Ag5Pb2O6 (P-31m): theory against experiment

### Lattice constant c
| source | value | notes |
|---|---|---|
| DFT-PBE | 6.503 Å | calculated |
| DFT-r2SCAN | 6.468 Å | calculated |
| DFT-PBEsol | 6.427 Å | calculated |
| experiment | 6.41 Å | - |
| experiment | 6.435 Å | diffraction |

### Volume
| source | value | notes |
|---|---|---|
| SevenNet-0 (machine-learned potential) | 15.97 Å³/atom | calculated |
| DFT (LDA) | 14.73 Å³/atom | calculated |
| DFT-PBE | 15.89 Å³/atom | calculated |
| DFT-PBEsol | 14.97 Å³/atom | calculated |
| vdW-DF-C09 | 15.26 Å³/atom | calculated |
| DFT-r2SCAN | 15.24 Å³/atom | calculated |
| PET-OMat-S (machine-learned potential) | 15.84 Å³/atom | calculated |
| experiment | 15.03 Å³/atom | diffraction |

### Debye temperature
| source | value | notes |
|---|---|---|
| DFT-r2SCAN | 196 K | calculated |
| experiment | 186 K | hexagonal layered, Kagome silver layers, single crystal, calorimetric, specific heat |

### Band gap
| source | value | notes |
|---|---|---|
| WC | 0.00 eV | calculated |
| DFT (LDA) | 0.00 eV | calculated |
| TPSS | 0.00 eV | calculated |
| DFT-PBE | 0.00 eV | calculated |
| revPBE | 0.00 eV | calculated |
| vdW-DF-C09 | 0.00 eV | calculated |
| DFT-r2SCAN | 0.00 eV | calculated |
| DFT-PBEsol | 0.00 eV | calculated |
| experiment | 0 eV | a metal, no gap |

### Lattice constant a
| source | value | notes |
|---|---|---|
| DFT-PBEsol | 5.913 Å | calculated |
| DFT-PBE | 6.056 Å | calculated |
| DFT-r2SCAN | 5.948 Å | calculated |
| experiment | 5.941 Å | diffraction |